| crystal | space group | system | functional | remark | result | experimental value |
|---|---|---|---|---|---|---|
| CdHgPBr | Pmm2, no. 25 | +0.5% strain applied along the [010] axis | GGA-PBEsol | - | frequency of the lowest Γ-point optical mode (negative values denote imaginary frequencies) 50.90 cm⁻¹ | - |
| CdZnS2 | P3m1, no. 156 | - | HSE06@PBE | - | calculated minimum vertical band gap 2.215 eV | - |
| NbMoAl10 | R-3, no. 148 | -1% strain applied along the [0001] axis | GGA-PBEsol | - | average lateral strain 0.260 % | - |
| WTe2 | - | sheet, in-plane uniaxial ε = -0.8%, ⊥ shortest lattice translation | HSE06@PBE | doubtful: the step to a band edge, which was taken from another method's bands, may not hold here | VBM depth below vacuum 4.83 eV | - |
| wurtzite InP | P63mc | +6.75% shear strain between [11-20] and [1-100] | Vashishta (force field) | without LO-TO splitting | ω_max(Γ) 352 cm⁻¹ | unstrained InP (zinc blende (B3), F-43m): highest zone-centre phonon 306.9 cm⁻¹ (confocal micro-Raman) |
| KLaZr2O6 | P4/mmm, no. 123 | - | r2SCAN+rVV10 | - | calculated energy gap 3.58 eV | - |
| zinc-blende BeSe | - | - | r2SCAN meta-GGA | - | Hill shear modulus 56.35 GPa; Young's modulus E in the Hill approximation 137.0 GPa; single-crystal elastic constant C11 134.5 GPa; single-crystal elastic constant C12 53.09 GPa; single-crystal elastic constant C44 70.07 GPa | - |
| PdSi | Pm-3m, no. 221 | - | r2SCAN meta-GGA | - | bulk modulus B0 166 GPa | - |
| NbTiRu2O8 | P2/m | - | GGA-PBEsol | - | DOS near EF (about ±0.4 eV) 0.652 states/eV per atom | - |
| TlO4F | F-43m, no. 216 | - | r2SCAN meta-GGA | - | ΔEf 1.29 eV per atom | - |
| WC-type NbN | P-6m2, no. 187 | - | SevenNet-0 (machine-learned potential) | - | bulk modulus B0 316 GPa | NbN (hexagonal epsilon-NbN, P63/mmc): bulk modulus 360 GPa (powder, synchrotron XRD in diamond-anvil cell) |
| AgInAu2Sn | P3m1, no. 156 | - | GGA-PBE | - | lattice parameter a 4.616 Å; c-axis lattice parameter 6.121 Å; D_calc 10.81 g/cm³; mean distance to the closest neighbouring atom 2.813 Å; d_min(Sn–first shell) 2.833 Å; largest Sn–ligand distance in the first coordination shell 3.572 Å | - |